Crystal	Space group	System	Functional	Remark	Result	lab value
Na3AuSe2	R-3c	-	DFT (r2SCAN)	-	magnetization M 0.0 μB per atom	-
Ti2InC	P63/mmc	-	DFT (r2SCAN)	-	density 6.15 g/cc; E$_{compound}$ − E$_{competing}$ phases -45 meV per atom; E$_{coh}$ 5.64 eV per atom; total density of states (TDOS) at E$_{F}$ 0.28 per eV per atom	density = 6.2 g/cm³ (theoretical density from lattice parameters)
cubic AuK	Fm-3m	-	an optimally tuned hybrid (PBE-based, with a spin-orbit correction)	-	min. direct gap minus E$_{g}$ (optimally tuned hybrid DFT) 0.14 eV	-
monoclinic BP$_{2}$Rb$_{3}$	C2/c	-	hybrid DFT (HSE06)	-	calculated band gap 2.4 eV	-
orthorhombic CuGaSe$_{4}$Zn$_{2}$	P222$_{1}$	-	r2SCANh	-	enthalpy of formation -0.8 eV per atom	-
orthorhombic AgBaSmTe$_{3}$	Cmcm	without spin polarization	DFT (PBE)	-	average volume per atom 34 Å³ per atom	-
tetragonal CaF$_{5}$La	I4$_{1}$md	-	DFT (r2SCAN)	-	density 5.01 g/cc; E$_{compound}$ − E$_{competing}$ phases 79 meV per atom; E$_{coh}$ 5.80 eV per atom	-
triclinic F$_{3}$HO$_{2}$P$_{2}$	P-1	-	r2SCAN+D4	-	density 2.28 g/cc; E$_{compound}$ − E$_{competing}$ phases 75 meV per atom	-
orthorhombic CsHf$_{2}$LuO$_{6}$	Immm	gap: HSE06, wavelength: 589, thickness: 500	an independent-particle absorption spectrum (r2SCAN+rVV10, shifted to HSE06's gap)	-	Abbe number (ν$_{d}$) 52.1	-
orthorhombic C$_{2}$K$_{2}$O$_{5}$	Pmc2$_{1}$	-	DFT (r2SCAN)	-	enthalpy of formation -1.7 eV per atom	-
rhombohedral Cl$_{8}$Na$_{2}$Ti$_{3}$	R3m	-	r2SCAN+rVV10	-	average volume per atom 21 Å³ per atom	volume = 22.04 Å³/atom (diffraction)
hexagonal CsCuTe	P6$_{3}$/mmc	-	hybrid DFT (HSE06)	-	magnetization M 0.0 μB per atom	-
tetragonal B$_{2}$C$_{2}$Y	P4/mbm	-	DFT (r2SCAN)	-	enthalpy of formation -0.5 eV per atom	-
rutile O$_{2}$Pt	-	-	HSE06+D3	-	enthalpy of formation -0.4 eV per atom	O2Pt (phase not stated): formation enthalpy = -133.98 kJ/mol (298 K)
monoclinic VCl$_{2}$·2H$_{2}$O	C2/m	-	r2SCAN+rVV10	-	calculated band gap 2.3 eV	-
Zr2PbN	P63/mmc	-	DFT (r2SCAN)	-	calculated band gap 0.0 eV	-
orthorhombic B$_{4}$Nb$_{2}$U	Immm	-	DFT (PBEsol)	-	average volume per atom 11 Å³ per atom	-
triclinic ReTcTe$_{4}$	P-1	-	r2SCAN+rVV10	-	density 8.56 g/cc; E$_{coh}$ 4.31 eV per atom	-
thiospinel CoRh2S4	Fd-3m	-	DFT (r2SCAN)	-	average volume per atom 17 Å³ per atom	-
monoclinic Al$_{2}$B$_{2}$BaO$_{7}$	C2	-	DFT (r2SCAN)	-	average volume per atom 16 Å³ per atom	-
Pd5Au2Hg	I4/mmm	-	DFT (PBE)	-	enthalpy of formation -0.1 eV per atom	-
InSb2S4Cl	C2/m	-	r2SCAN+rVV10	-	magnetization M 0.0 μB per atom	-
tetragonal BiCaRb	P4/nmm	start: r²SCAN	GW (G0W0 from r2SCAN)	-	calculated band gap 1.9 eV	-
triclinic BrI$_{2}$OP	P-1	-	hybrid DFT (HSE06)	-	calculated minimum direct band gap 3.18 eV	-
rhombohedral ordered Mg$_{0.5}$Cd$_{0.5}$	R-3m	-	DFT (r2SCAN)	-	density 5.23 g/cc; E$_{coh}$ 1.44 eV per atom; total density of states (TDOS) at E$_{F}$ 0.36 per eV per atom	-
cubic Cs$_{6}$PtTe$_{2}$	Fm-3m	-	DFT (PBE)	-	calculated band gap 1.2 eV	-
rhombohedral F$_{6}$InPa	R-3	-	DFT (r2SCAN)	-	average volume per atom 17 Å³ per atom	-
orthorhombic I$_{3}$O$_{13}$TlV$_{2}$	Ima2	-	hybrid DFT (HSE06)	-	calculated band gap 2.7 eV	-
triclinic NiO$_{5}$SbTl$_{2}$	P1	-	DFT (r2SCAN)	-	density 7.81 g/cc; E$_{compound}$ − E$_{competing}$ phases 55 meV per atom; E$_{coh}$ 3.99 eV per atom	-
CaGdAlO4	C2/m	-	DFT (PBE)	-	enthalpy of formation -3.2 eV per atom	-
RbFeAs	P4/nmm	-	r2SCAN+rVV10	-	density 4.94 g/cc; E$_{coh}$ 3.27 eV per atom	-
monoclinic Co$_{3}$O$_{5}$Ti	C2	-	r2SCAN+U	the magnetic order is undecided	magnetization 0.00 T; FM stabilisation energy against the most favourable competing order -19.7 meV per magnetic atom	-